First-principles data

## Hf3Ti4GeO16 [P2/c]
r²SCAN results
crystallographic density Dx: 7.01 g/cm^3
energy relative to the most stable decomposition products: 22 meV per atom
cohesive energy of the solid: 6.93 eV per atom

## tetragonal SBT [I4/mmm, No. 139]
r²SCAN results
volume: 13 Å³ per atom
lab value: volume = 13.85 Å³/atom (diffraction)